## Ba2Al4Si3Sn in P-4m2
HSE06 results
calculated band-gap energy: 0.00 eV

## AlGaYAs3 in C2221, No. 20
r2SCAN results
crystal density: 4.330 g/cm^3
mean nearest-neighbour distance: 2.524 Å
length of lattice vector a: 6.070 Å
lattice parameter b: 17.41 Å
c-axis length: 5.958 Å
Y-site bond length averaged over the 4 nearest neighbours: 2.770 Å

## Ga2IClBr4 in P1, No. 1
rev-vdW-DF2 results
direction-averaged hole mass m_h (harmonic mean): 1.166 m₀

## TiPt2Se4Te2 in P-3m1, -1% uniaxial strain along [11-20]
HSE06+D3(BJ) results
near-Fermi-level density of states (DOS, window half-width ≈ 0.2 eV): 0.165 states/eV per atom
spin polarisation in the vicinity of the Fermi level: 54.70 %
max. atomic spin moment m_s: 0.297 Bohr magnetons
strain energy per atom: -0.397 meV per atom
uniaxial stress σ (positive in tension): -1.183 GPa

## PtNb2Hf in P42/mmc, No. 131
MS1 results
remark: doubtful: it includes the strain energy of another functional's geometry
enthalpy of formation: -0.56 eV atom⁻¹

## S in Cmcm
HSE06+D3 results
calculated band-gap energy: 2.05 eV
observed: S (orthorhombic, Fddd): band gap = 2.6 eV

## CrB-type tantalum monoboride, +1.5% uniaxial strain along [001]
optB88-vdW results
atomic volume: 11.4 Å³ per atom
observed: unstrained TaB (Cmcm): volume = 11.21 Å³/atom (diffraction)

## SnLaO in P4/nmm, No. 129
HISS+SOC results
calculated band-gap energy: 0.00 eV

## SrMgCd2Zn2 in P-3m1
r2SCAN results
ρλ along the c-axis: 34.84 10⁻¹⁶ Ω m²

## Pt3La2Ca in P4/mmm, No. 123
PBEsol results
atomic volume: 22.6 Å³ per atom

## CuBS2 in I-42d, +2.25% biaxial strain in the (100) plane
PET-OMAD-S (machine-learned potential) results
atomic volume: 14.1 Å³ per atom

## Fe9Ge in C2/m, at 20 GPa
r2SCAN results
length of lattice vector a: 11.82 Å
lattice parameter b: 3.926 Å
c-axis length: 4.828 Å
crystal density: 8.859 g/cm^3
mean nearest-neighbour distance: 2.394 Å
minimum distance from Fe to its nearest neighbors: 2.374 Å
observed: Fe0.9Ge0.1 (α solid solution, Im-3m) at ambient pressure: density = 7.97 g/cm³ (heat treated at 1000 C)

## Te2O3F2 in P-1, No. 2, +2% biaxial strain in the (001) plane, other dimensions held
r²SCAN+D4 results
strain energy per atom: 2.590 meV per atom
average in-plane normal stress (+ tensile, − compressive): 1.338 GPa

## InSi5 in P4/mmm, No. 123
r2SCAN results
atomic volume: 16.9 Å³ per atom

## Zr2N2Te in P63/mmc, +2% biaxial strain in the (0001) plane, other dimensions held
PET-MAD-S 1.6 (machine-learned potential) results
strain energy per atom: 12.93 meV per atom
average in-plane normal stress (+ tensile, − compressive): 5.932 GPa

## niobium diphosphide (NbP2) in C2/m, No. 12, +1% biaxial strain in the (001) plane
HSEsol results
strain energy per atom: 3.722 meV per atom
average in-plane normal stress (+ tensile, − compressive): 3.873 GPa

## InRh2Ti in Fm-3m, No. 225, on the lattice of MgRh2In
HSE06 results
remark: without LO-TO splitting
highest phonon wavenumber at q = 0 (without LO–TO splitting): 208 cm^-1

## Al5Ti3 in Pmm2, No. 25
r2SCAN results
near-Fermi-level density of states (DOS, window half-width ≈ 0.2 eV): 0.824 states/eV per atom

## KSbS2 in P-3m1
BEEF-vdW results
second-order elastic constant C13: 20.20 GPa
second-order elastic constant C33: 73.87 GPa
second-order elastic constant C44: 20.25 GPa
Poisson's ratio ν_H in the Hill approximation: 0.258
longitudinal sound speed in the polycrystalline material: 4.452 km s⁻¹
transverse sound velocity v_t of the polycrystalline aggregate: 2.542 km s⁻¹

## Ba2BN2Br in R-3m, No. 166, on the lattice of Ba2BN2Cl
HSE06 results
calculated band-gap energy: 3.24 eV

## SnMn2CuO6 in R3, No. 146
PBEsol results
net magnetic moment μ: 0.70 μB/atom

## GaInNa2Se4 in I-4, No. 82, at 0.5 GPa
r2SCAN results
remark: without LO-TO splitting
highest phonon wavenumber at q = 0 (without LO–TO splitting): 253 cm^-1

## Sn4As7N in R3, No. 146
r2SCAN results
near-Fermi-level density of states (DOS, window half-width ≈ 0.4 eV): 0.305 states/eV per atom

## Hf2SrBaO6 in R3, No. 146, at 5 GPa
PBEsol results
remark: without LO-TO splitting
highest phonon wavenumber at q = 0 (without LO–TO splitting): 690 cm^-1